At the GGA-PBE level, Ti2NbCN2 [P-3m1] (remark: doubtful: the k-mesh, or the interpolation on it, may be too coarse) shows a density of states N(E) averaged over approximately EF ± 0.2 eV of 0.361 states/eV per atom.
According to GW (G₀W₀@PBE), NaNbO3 (sodium niobate) [#38] has a calculated bandgap of 3.60 eV. Experiment gives NaNbO3 (Pbcm) a band gap of 3.26 eV.
At the HSE06@PBE level, Mg3Zn5O8 [Pm] shows a calculated lowest direct bandgap of 3.261 eV.
According to GGA-PBE, NaCl-type zinc sulfide has a compression modulus of 88 GPa. When it is measured, the bulk modulus is 103.6 GPa (6-coordinate, high-pressure phase).
At the LDA level, CuZr [#221] ((111)-plane biaxial strain: +3%) (remark: doubtful) shows a lattice strain Δd/d0 of the (111) planes of -2.833 %.
At the PBE+U level, Mn6GaO8 [#166] shows a formation energy per atom of -1.74 eV per atom.
According to r²SCAN, a 2D slab of GaTe (gallium telluride) (biaxially strained in plane by +3%) has an E_vac − E_CBM of 3.94 eV.
According to GGA-PBEsol, RuSi2 [Fm-3m] (on the lattice of CoSi2) (remark: without LO-TO splitting) has a top zone-centre optical mode of 401 cm^-1.
At the PBE+D3(BJ) level, 1T-PtSe2 [P-3m1] (-1% biaxial strain in the (0001) plane) shows a V/N of 19.7 Å^3/atom. Measurements on unstrained PtSe2 (P-3m1) find a volume of 20.18 Å³/atom (diffraction).
At the GGA-PBE level, half-Heusler ZrPtGe [F-43m] (on the lattice of TiPtGe) shows a mean nearest-neighbor separation of 2.593 angstrom and an average nearest-neighbor distance at the 4-coordinate Zr site of 2.593 angstrom.
According to GGA-PBE, InGaAl2Sb4 [#115] has an elastic stiffness c33 of 69.13 GPa, an elastic stiffness c44 of 32.64 GPa, a Hill-averaged Poisson ratio of 0.257, a hardness (Vickers, empirical estimate) of 3.942 GPa, a speed of sound (longitudinal, polycrystalline) of 4.095 km/s and a S-wave velocity of the polycrystalline material of 2.342 km/s.
According to optB88-vdW, WMoSe2Te2 [P3m1] has a V/N of 24.4 Å^3/atom.
At the GFN1-xTB (tight binding) level, Pb4CdSe3Te2 [#8] shows a frequency of the lowest Γ-point optical mode (negative values denote imaginary frequencies) of 38.10 cm^-1.
At the PET-MAD-S 1.6 (machine-learned potential) level, W10GeSi5 [#42] (+3.6% strain applied along the [010] axis) shows an energy difference ΔE with respect to the unstrained lattice of 16.97 meV/atom and a σ (uniaxial, tension positive) of 10.31 GPa.
According to GGA-PBE, B2 LaMg has a V/N of 31.1 Å^3/atom. When it is measured, the volume is 31.17 Å³/atom (diffraction).
At the GGA-PBE level, Ca5Cr2Sb6 [#55] shows a lattice parameter a of 12.00 angstrom, a cell length b of 13.96 angstrom and a c-axis lattice parameter of 4.551 angstrom.
At the LAK level, BaMgTe2O7 [#40] (+3% [100] uniaxial strain, lateral dimensions fixed) (remark: doubtful) shows a hole eff. mass (directional harmonic avg.) of 2.152 m_e.
According to GGA-PBE, Sn2GeSiO8 [#47] has a lattice parameter a of 3.032 angstrom, a cell length b of 6.540 angstrom, a c-axis lattice parameter of 6.559 angstrom, a theoretical density of 5.952 g/cc, a mean nearest-neighbor separation of 1.938 angstrom and a minimum first-shell coordination distance d_min of Si of 1.895 angstrom.
According to MACE-MPA-0 (machine-learned potential), IrPt2NiSi4 [Pm] (at 4 GPa) has a V/N of 14.1 Å^3/atom.
At the revTPSS level, ScAg2Mg [Fm-3m] shows a formation energy per atom of -0.26 eV per atom.
According to GGA-PBEsol, V2Al5 [P4/mbm] (-0.5% biaxial strain in the (001) plane) has a V/N of 15.3 Å^3/atom.
According to HSE, SrCaZr2O6 [P4/mmm] has a calculated bandgap of 4.83 eV.
According to GGA-PBEsol, GePdO2 [#123] has a theoretical density of 7.263 g/cc, a mean nearest-neighbor separation of 2.130 angstrom, a lattice parameter a of 4.009 angstrom, a c-axis lattice parameter of 3.002 angstrom and an average nearest-neighbor distance at the 8-coordinate Ge site of 2.504 angstrom.
At the r²SCAN level, Sc2CuGa8 [#123] (lattice parameters set to Lu2CuGa8 values) shows a density of states N(E) averaged over approximately EF ± 0.4 eV of 0.368 states/eV per atom.
At the rVV10 level, Ge2VPS5 [#156] shows a calculated bandgap of 0.00 eV.
At the GGA-PBEsol level, Li3Pb [Fm-3m] shows a V/N of 18.1 Å^3/atom. As measured, Li3Pb (Fm-3m) has a volume of 18.69 Å³/atom (diffraction).
According to PBE+D3(BJ), quartz (silica) [#152] ((0001) biaxial strain, ε∥ = +2%, ε⊥ = 0) has a calculated lowest direct bandgap of 6.067 eV. Measurements on unstrained SiO2 (P42/mnm) find an optical gap of 8.75 eV (single crystal, 290 K, optical absorption threshold).
At the HSE06@PBE level, a sheet of MoSTe (+2% biaxial strain in its plane) shows a calculated bandgap of 1.24 eV.
According to CHGNet 0.3.0 (machine-learned potential), C16 Zr2Ni [#140] ((100)-plane biaxial strain: +1.5%) has an energy difference ΔE with respect to the unstrained lattice of 1.197 meV/atom and an average in-plane stress (tensile positive) of 0.613 GPa.
At the PBE+D3(BJ) level, W3MoS6Se2 [#156] (+3% strain applied along the [11-20] axis) shows a V/N of 18.3 Å^3/atom.
According to GGA-PBEsol, ZrCuSiAs [#129] ((001)-plane biaxial strain: +2%) has a V/N of 16.1 Å^3/atom.
At the LDA level, La3TiAl2O9 [Cmmm] (+1.6% biaxial strain in the (001) plane) shows a density of states N(E) averaged over approximately EF ± 0.4 eV of 0.296 states/eV per atom, a spin polarisation near the Fermi level of 17.16 % and a maximum atom-resolved spin moment of 0.344 μ_B.